DFT results

In2CoAu3Sn3 [P3m1] (on the lattice of In2AgAu3Sn3) was studied in vdW-DF2 (remark: doubtful), where its spin polarisation of the electronic states near the Fermi level equals -46.42 %.
Within hybrid DFT (HSE06), Ru₃CuPtNi₇ [Pmmm, orthorhombic] (fixed Fe₃CuPtNi₇ cell) is found to have a calculated energy gap of 0.00 eV.
As measured, unstrained Co2FeAl (L2_1 Heusler, partly disordered, Fm-3m) has a saturation moment per atom of 1.323 μB (SQUID magnetometry). Within hybrid DFT (HSE06), Co₂FeAl [Fm3̄m, cubic] ((110) in-plane biaxial strain of +2.4%) is found to have a magnetization M of 1.27 Bohr magnetons per atom.
Y₃ZnN [P4/mmm, tetragonal] was studied in DFT (PBEsol), where its bulk modulus K equals 83 GPa.
Yb₂AgAuIn₄ [Amm2, orthorhombic] (ε_[010] = -3%, uniaxial) was studied in MACE-MPA-0 (machine-learned potential), where its elastic strain energy equals 2.849 meV atom⁻¹ and its σ (uniaxial, tension positive) equals -1.132 GPa.
Within DFT (r2SCAN), Pb4Sb2S [I4/mmm] is found to have a volume of 34.1 Å³/atom.
Within r2SCAN+rVV10, Sn₂PtTe₆ [P3̄m1, trigonal] is found to have a C33 of 28.59 GPa, a C44 of 8.29 GPa and a Hill-averaged Poisson ratio of 0.323.
PtAgF₆ [R3̄, rhombohedral] was studied in PET-MAD-S 1.6 (machine-learned potential), where its C11 equals 45.67 GPa, its C12 equals 23.58 GPa, its C13 equals 27.63 GPa, its C33 equals 51.76 GPa and its C44 equals 0.59 GPa.
Measurements on LaBi (NaCl type, Fm-3m) at ambient pressure find a band gap of 0 eV (a metal, no gap). LaBi [P4/mmm, tetragonal] (under 3 GPa pressure) was studied in DFT (r2SCAN), where its calculated energy gap equals 0.00 eV.
Within BEEF-vdW, Ru₂PtAgAl₆ [Amm2, orthorhombic] is found to have a DOS within ~0.2 eV of EF of 0.156 states/eV per atom.
Within DFT (r2SCAN), L12 Pt₃Al ((111) in-plane biaxial strain of +1%) is found to have a DOS within ~0.2 eV of EF of 0.661 states/eV per atom, an average Fermi velocity of 3.971 10⁵ m/s, an elastic strain energy of 3.969 meV atom⁻¹ and an average in-plane stress (tensile positive) of 4.083 GPa.
MnFe3Al4 [P4/mmm] was studied in DFT (PBEsol), where its heat of formation equals -0.34 eV atom⁻¹.
In the lab, unstrained TbCuAs2 (P4/nmm) shows a volume of 18.83 Å³/atom (293 K, diffraction). Within DFT (r2SCAN), TbCuAs₂ [P4/nmm, tetragonal] ((001) in-plane biaxial strain of +0.75%) is found to have a volume of 18.8 Å³/atom.
Within hybrid DFT (HSE06), TaNbO₅ [P4/nmm, tetragonal] is found to have a calculated energy gap of 4.19 eV.
Within DFT (PBEsol), Mg₃Hg₃Se₅Te [P3m1, trigonal] is found to have a heat of formation of -0.67 eV atom⁻¹.
Fe₄MnGa₅ [P4/mmm, tetragonal] was studied in DFT (PBEsol), where its magnetization M equals 0.46 Bohr magnetons per atom.